Simulation summary

When HfWTi2O8 (#44) (-0.8% uniaxial strain along [010]) is calculated with DFT-PBEsol, the magnetic moment is 0.1 μB per atom.

When TiV2NbO8 (#47) is calculated with DFT (LDA), the magnetic moment is 0.2 μB per atom.

We ran DFT (LDA) on BaCo2AsPO8 (#146) (-3% biaxial strain in the (0001) plane) and found that its magnetic moment is 0.5 μB per atom.

We ran hybrid DFT (HSE06) on K2OsCl4Br2 (#44) (at 2 GPa) and found that its magnetic moment is 0.2 μB per atom.

When LiMn5F12 (#65) is calculated with PBE+U, the magnetic moment is 1.3 μB per atom.

We ran DFT-PBE on fcc cobalt metal and found that its magnetic moment is 1.6 μB per atom. Experiment gives it a saturation moment per atom of 1.753 μB (fcc, 0 K).

When Fe4Mn3SnO12 (#12) is calculated with PBE+U, the magnetic moment is 0.2 μB per atom.

We ran DFT (r2SCAN) on RuCo (Cmmm) (remark: doubtful: it relaxed to a cell whose proportions differ from the given one's by over 8%) and found that its magnetic moment is 1.8 μB per atom.

When MnNi3Al2 (P4/mmm) is calculated with DFT (r2SCAN), the magnetic moment is 0.8 μB per atom.

When WCo3PtPd3 (#115) (on the lattice of WCo3PtNi3) is calculated with DFT-PBEsol, the magnetic moment is 0.3 μB per atom.

When Au4CoIn2Sn (#25) (on the lattice of Au4AgIn2Sn) is calculated with DFT-PBEsol, the magnetic moment is 0.2 μB per atom.

When Ba2CaOsO6 (Fm-3m) (+1% biaxial strain in the (111) plane, other dimensions held) is calculated with WC (remark: not the ground state), the magnetic moment is 0.2 μB per atom.

We ran DFT-PBEsol on ScMn6Sn6 (#191) (spins alternating (0001) planes) and found that its magnetic moment is 0.0 μB per atom.

We ran DFT (r2SCAN) on MgCoNbO4 (P4122) and found that its magnetic moment is 0.3 μB per atom.

When Ni2In3V3O14 (#157) is calculated with PBE+U, the magnetic moment is 0.0 μB per atom.

We ran PBE+U on rhombohedral bismuth iron oxide (#161) and found that its magnetic moment is 0.0 μB per atom. As measured, BiFeO3 (perovskite) has a saturation moment per atom of 0.01 μB (in a saturating field, 5 K, weak ferromagnetism of canted antiferromagnet, epitaxial film, SQUID magnetometry).

When AlV3O6 (#146) (-1.2% uniaxial strain along [0001]) is calculated with DFT-PBE, the magnetic moment is 0.6 μB per atom.

We ran DFT-PBEsol on Sr2RuNbO6 (P4/mcc) and found that its magnetic moment is 0.1 μB per atom.

We ran DFT-PBEsol on Mo3Fe3AlGe (#6) (+2.4% biaxial strain in the (010) plane) and found that its magnetic moment is 0.8 μB per atom.

When ordered FeS0.5Se0.5 (#11) is calculated with DFT-PBEsol, the magnetic moment is 0.0 μB per atom.

When Ni6B2Pb5 (#189) is calculated with DFT-PBE, the magnetic moment is 0.0 μB per atom.

When WCrTe4 (#187) (-1.2% biaxial strain in the (0001) plane) is calculated with rev-vdW-DF2 (remark: doubtful: the run may have ended in a false, metastable or unconverged electronic or spin state), the magnetic moment is 0.3 μB per atom.

We ran DFT-PBEsol on TaCrN2 (P4/mmm) (+3% biaxial strain in the (001) plane) and found that its magnetic moment is 0.6 μB per atom.

We ran LDA+U on cubic perovskite strontium cobaltate (#221) (-3% biaxial strain in the (001) plane) and found that its magnetic moment is 0.5 μB per atom. Experiment gives unstrained SrCoO3 (cubic perovskite, Pm-3m) a saturation moment per atom of 0.5 μB.

When La2ScFeO6 (#148) (at 10 GPa) is calculated with mBJ, the magnetic moment is 0.1 μB per atom.

When TiCo (#221) (+1.5% biaxial strain in the (001) plane) is calculated with vdW-DF-cx (remark: doubtful), the magnetic moment is 0.0 μB per atom.

We ran DFT (r2SCAN) on Fe5CoTe6 (#164) and found that its magnetic moment is 1.2 μB per atom.

We ran DFT (r2SCAN) on GaVSe4 (#65) and found that its magnetic moment is 0.1 μB per atom.

We ran RPBE on Fe5Co4Ni (P4/mmm) and found that its magnetic moment is 2.1 μB per atom. In the lab, Fe5Co4Ni (alloy, Im-3m) shows a saturation moment per atom of 2.126 μB (300 K, VSM saturation at room temperature).

When a nanosheet of nickelous oxide (NiO) is calculated with hybrid DFT (HSE06) (remark: doubtful: the k-mesh, or the interpolation on it, may be too coarse), the magnetic moment is 0.5 μB per atom.

We ran DFT-PBE on Co3NiB2 (#42) (+0.75% uniaxial strain along [010]) and found that its magnetic moment is 0.5 μB per atom.

When VAlO3 (#155) (+0.5% biaxial strain in the (0001) plane) is calculated with DFT-PBEsol, the magnetic moment is 0.4 μB per atom.